When Ge1 O4 Si1 in P2/c, no. 13 ((001) in-plane biaxial strain of -1%) is calculated with GGA-PBE, the calculated bandgap is 3.06 eV.
When a two-dimensional (2D) nanosheet of Cd1 Cl4 Mg1 (both in-plane lattice constants changed by +0.8%) is calculated with LDA, the calculated bandgap is 3.88 eV.
When C (phase not stated) at ambient pressure is measured, the band gap is 5.5 eV (293 K, insulating carbon). We ran PBE0@PBE on lonsdaleite (C) (P = 8 GPa) and found that its calculated bandgap is 4.93 eV.
We ran HSE06@PBE on Mo2 Se7 Te1 W2 in Cm, no. 8 ((100) in-plane biaxial strain of -0.75%) and found that its calculated bandgap is 1.35 eV.
When F6 Ni1 Pt1 in R-3, no. 148 ((0001) in-plane biaxial strain of +1.5%) is calculated with LDA+U, the calculated bandgap is 2.04 eV.
We ran GGA-PBE on Al1 Tl3 in P4/mmm, no. 123 and found that its calculated bandgap is 0.00 eV.
We ran HSE06@PBE on NaIO2F2 in Cmcm and found that its calculated bandgap is 5.70 eV.
When Li2 Ni3 O8 Sb1 in R-3m, no. 166 is calculated with r²SCAN, the calculated bandgap is 0.00 eV.
We ran PBE0 on Ba1 O6 Sb2 in P-31m, no. 162 and found that its calculated bandgap is 5.22 eV.
Measurements on unstrained PbFCl (P4/nmm) find a band gap of 5.2 eV (single crystal, reflection spectroscopy). We ran GGA-PBE on matlockite (PbFCl) in P4/nmm (-1.5% uniaxial strain along [001]) and found that its calculated bandgap is 3.45 eV.
Experimentally, AgI (P63mc) has a band gap of 2.8 eV (wurtzite, 300 K). We ran LDA on wurtzite AgI (starting from the wurtzite structure) and found that its calculated bandgap is 1.07 eV.
When SnSi2GeO8 in P-4m2 is calculated with PBE+U, the calculated bandgap is 3.14 eV.